{"compound": "YNiIr2B", "space_group": "P4/mmm", "method": "r²SCAN", "cell volume per atom [Å³/atom]": 14.2}
{"compound": "K2PbNpCl8", "space_group": "P2/m", "method": "r2SCAN+U", "cell volume per atom [Å³/atom]": 34.3}
{"compound": "Pd8GaAl2", "space_group": "Immm", "method": "r²SCAN", "cell volume per atom [Å³/atom]": 14.8}
{"compound": "Na2Sn5Br12", "space_group": "C2/m", "method": "r2SCAN+rVV10", "cell volume per atom [Å³/atom]": 33.5}
{"compound": "Ca2La2Zn3", "space_group": "R-3m", "method": "r²SCAN", "cell volume per atom [Å³/atom]": 28.6}
{"compound": "Tl3(SeO4)F", "space_group": "P-43m", "method": "r²SCAN", "cell volume per atom [Å³/atom]": 20.4}
{"compound": "MnGa2MoO8", "space_group": "Cmmm", "method": "r2SCAN+U", "cell volume per atom [Å³/atom]": 10.2}
{"compound": "Ag(OH)F", "space_group": "P2_12_12_1", "method": "r²SCAN", "cell volume per atom [Å³/atom]": 10.9}
{"compound": "Sr10Cu5WMo4O30", "space_group": "C2/m", "method": "r2SCAN+U", "cell volume per atom [Å³/atom]": 12.4}
{"compound": "BaAuBi", "space_group": "P-6m2", "method": "r2SCAN+rVV10", "cell volume per atom [Å³/atom]": 32.6, "measured": "BaAuBi (P63/mmc): volume = 31.84 Å³/atom (diffraction)"}
{"compound": "Mg2TaPd3Sb3", "space_group": "Cc", "method": "r²SCAN", "cell volume per atom [Å³/atom]": 20.5}
{"compound": "CsLi2TeI", "space_group": "I4mm", "method": "r2SCAN+rVV10", "cell volume per atom [Å³/atom]": 33.0}
{"compound": "Rb2YAcO4", "space_group": "P2/m", "method": "r²SCAN", "cell volume per atom [Å³/atom]": 19.2}
{"compound": "Ag2Au2Zn7", "space_group": "Imm2", "method": "r²SCAN", "cell volume per atom [Å³/atom]": 15.7}
{"compound": "Sc2CS", "space_group": "R-3m", "method": "r²SCAN", "cell volume per atom [Å³/atom]": 15.3}
{"compound": "BaAg2Bi2", "space_group": "I4/mmm", "method": "r2SCAN+rVV10", "cell volume per atom [Å³/atom]": 29.4}